Zr3TiC (Pm-3m) was studied in WC, where its lowest zone-centre optic mode frequency (negative when imaginary) equals 148.2 1/cm.
B2Ga4As3Sb3 (P3m1) was studied in r²SCAN, where its calculated density equals 5.432 g/cm^3, its average distance from each atom to its closest neighbor equals 2.388 Å, its a-axis lattice constant equals 3.995 Å, its lattice constant c equals 19.69 Å and its B-site bond length averaged over the 4 nearest neighbours equals 2.357 Å.
cadmium zirconate (Pnma) was studied in GGA-PBEsol (remark: without LO-TO splitting), where its top zone-centre optical mode equals 742 1/cm.
Ca3Cu2 (P-3m1) was studied in r2SCAN+SOC, where its density of states within about 0.2 eV of the Fermi energy equals 0.892 states/eV per atom.
Within r²SCAN, Sn4SSeTe2 (R-3m) is found to have a calculated density of 6.040 g/cm^3, an average distance from each atom to its closest neighbor of 3.028 Å, an a-axis lattice constant of 4.350 Å, a lattice constant c of 42.34 Å and a Sn-site bond length averaged over the 6 nearest neighbours of 3.072 Å.
Within r²SCAN, TiAlB4 (P6/mmm) (1/1 superlattice) is found to have a cell volume per atom of 8.5 Å³/atom.
AgMn2InTe4 (I-42m) was studied in HSE, where its magnetic moment per atom equals 0.00 Bohr magnetons per atom.
Within GGA-PBEsol, Li2TaNbO6 (R3) is found to have a calculated density of 6.062 g/cm^3, an average distance from each atom to its closest neighbor of 1.931 Å, an a-axis lattice constant of 5.138 Å, a lattice constant c of 13.79 Å, an average distance between Nb and its 6 nearest neighbours of 1.992 Å and an average distance between Ta and its 6 nearest neighbours of 1.994 Å.
BaZn3Al4 (P4/mmm) was studied in vdW-DF3-opt1, where its cell volume per atom equals 19.9 Å³/atom.
Within SevenNet-l3i5 (machine-learned potential), ZnNbF6 (P312) (at 15 GPa) is found to have a cell volume per atom of 11.4 Å³/atom.
Within GGA-PBEsol, lutetium niobate (Cmcm) (remark: without LO-TO splitting) is found to have a top zone-centre optical mode of 885 1/cm.
Within GGA-PBEsol, wurtzite CdS (P63mc) (-2% uniaxial strain along [11-20]) is found to have a calculated minimum direct energy gap of 1.023 eV. When unstrained CdS (wurtzite, P63mc) is measured, the band gap is 2.42 eV (at Γ).
AgSnSb (F-43m) (uniaxial [001] strain of +1.5%) was studied in r²SCAN, where its strain energy per atom equals 0.985 meV atom⁻¹ and its σ_uniaxial (tensile > 0) equals 0.790 GPa.
Within r2SCAN+D3(BJ), RbAgSi2 (P4/mmm) is found to have a formation energy per atom of 0.59 eV per atom.
Within GGA-PBEsol, TaNb2V2 (Cm) is found to have a density of states within about 0.4 eV of the Fermi energy of 1.463 states/eV per atom, a polycrystalline shear modulus in the Voigt-Reuss-Hill approximation of 31.25 GPa, a Young's modulus (Voigt–Reuss–Hill average) of 88.86 GPa, a maximum zone-centre vibrational frequency of the computational cell of 216.7 1/cm, an enthalpy of mixing ΔH_mix from the I4/m end members TaNb4 and TaV4 of 44.33 meV atom⁻¹ and a ν_H of 0.422.
Within GGA-PBEsol, Au3AgZn4 (R-3m) (at 5 GPa) is found to have a cell volume per atom of 14.8 Å³/atom.
alpha-antimony telluride (uniaxial [1-100] strain of -0.8%) was studied in r2SCAN+D3(BJ), where its a-axis lattice constant equals 4.257 Å, its lattice constant c equals 31.05 Å, its calculated density equals 6.372 g/cm^3, its average distance from each atom to its closest neighbor equals 3.023 Å, its shortest Te–neighbor distance in the first coordination shell equals 2.989 Å and its maximum first-shell bond length around tellurium equals 3.161 Å. Experimentally, unstrained Sb2Te3 (R-3m) has a = 4.269, c = 30.465 Å (295 K, synchrotron powder diffraction). Experimentally, unstrained Sb2Te3 (rhombohedral, R-3m) has a density of 6.5 g/cm³.
Within MACE-MPA-0 (machine-learned potential), Ga4In2PSb5 (P3m1) (+1.2% biaxial strain in the (11-20) plane) is found to have a strain energy per atom of 2.507 meV atom⁻¹ and an average in-plane normal stress (+ tensile, − compressive) of 1.092 GPa.
Within r²SCAN, YScIn2N4 (Cmmm) is found to have a calculated minimum direct energy gap of 0.514 eV.
TaNbW2Mo8 (P-1) (+2.4% biaxial strain in the (100) plane) was studied in r²SCAN, where its density of states within about 0.4 eV of the Fermi energy equals 0.477 states/eV per atom and its average in-plane normal stress (+ tensile, − compressive) equals 9.527 GPa.
Sr2PdPtP2 (Pc) was studied in MACE-MPA-0 (machine-learned potential), where its cell volume per atom equals 21.9 Å³/atom.
silver (+1.6% [111] uniaxial strain, lateral dimensions fixed) was studied in GGA-PBEsol, where its phonon resistivity ρ_ph perpendicular to c at T = 300 K equals 1.722 μΩ cm, its phonon-induced electrical resistivity in the c direction at 300 K equals 1.775 μΩ cm, its λ_ep equals 0.131 and its electronic MFP λ_e (T = 300 K) equals 50.12 nm. Experiment gives unstrained Ag (Fm-3m) a resistivity of 1.59 μΩ cm (bulk) and an electron–phonon coupling constant of 0.1 (empirical, from tunnelling, Tc and specific heat). Experiment gives unstrained Ag (fcc, Fm-3m) a resistivity of 1.63 μΩ cm.
Within RPA@r2SCAN, HfTaNbIr (F-43m) is found to have a formation energy per atom of -0.46 eV per atom.
Cs2Co4Se3S (Amm2) was studied in HSE (remark: doubtful), where its formation energy per atom equals -0.86 eV per atom.